Computed values

DFT (PBEsol) predicts that Ga2Hg2Sr (space group P4/nmm) (+2% biaxial strain parallel to (110)) has an atomic volume of 23.8 A^3/atom.
DFT (PBEsol) predicts that NiBa3O4 (space group R-3c) (-0.5% biaxial strain parallel to (0001)) has a net magnetic moment μ of 0.25 μB/atom.
PET-OMAD-S+D3(BJ) (machine-learned potential) predicts that Nb3TaP8 (space group P1) (+1.2% biaxial strain parallel to (001)) has an atomic volume of 15.3 A^3/atom.
PET-OMAD-S (machine-learned potential) gives orthorhombic lanthanum indate (space group Pnma) (+2.4% biaxial strain parallel to (001)) an atomic volume of 14.5 A^3/atom. Measurements on unstrained LaInO3 (Pnma) find a volume of 13.97 Å³/atom (295 K, diffraction).
BEEF-vdW gives Pb4MgSSe4 (space group I4/m) (at 6 GPa) a CBM effective mass of 0.22 m_e.
r2SCAN+rVV10 predicts that SbPOCl8 (space group Pnma) has a theoretical E_g of 2.33 eV.
DFT (PBEsol) predicts that NbTaLa2O8 (space group C2) (-0.8% biaxial strain parallel to (100)) has an atomic volume of 13.4 A^3/atom.
r2SCAN+rVV10 gives CrMn2Te6 (space group C2/m) a net magnetic moment μ of 0.97 μB/atom.
PET-MAD-S 1.6 (machine-learned potential) predicts that AlGa2B2P5 (space group R3m) (remark: without LO-TO splitting) has an ω_max(Γ) of 755 cm⁻¹.
DFT-LDA predicts that BiSnCaBaO6 (space group F-43m) has an atomic volume of 14.4 A^3/atom.
HISS gives Mn2NiSn (space group P4/mmm) (remark: doubtful: it relaxed to a cell whose proportions differ from the given one's by over 8%; without LO-TO splitting) an ω_max(Γ) of 223 cm⁻¹.
DFT (r2SCAN) predicts that Sn2NiCu4Ag (space group Pmm2) (uniaxial ε_[010] = -3%, ε_⊥ = 0) has a density of electronic states g(E) within roughly 0.2 eV on either side of the Fermi level of 0.323 states/eV per atom, an energy difference ΔE with respect to the unstrained lattice of 7.937 meV/atom and a σ_uniaxial (tensile > 0) of -5.880 GPa.
hybrid DFT (HSE06) gives Ga3Al5Fe6 (space group Pm) a theoretical E_g of 0.00 eV.
r2SCAN+rVV10 predicts that platinum diselenide (PtSe2) (space group R-3m) has an atomic volume of 22.7 A^3/atom. As measured, PtSe2 (P-3m1) has a volume of 20.18 Å³/atom (diffraction).
SevenNet-l3i5 (machine-learned potential) gives IrCo3Au4Te8 (space group R-3m) an atomic volume of 25.9 A^3/atom.
revTPSS predicts that Zn4CdS2Se3 (space group Imm2) (-3% biaxial strain in (100), no Poisson relaxation) has a theoretical minimum direct energy gap of 1.537 eV.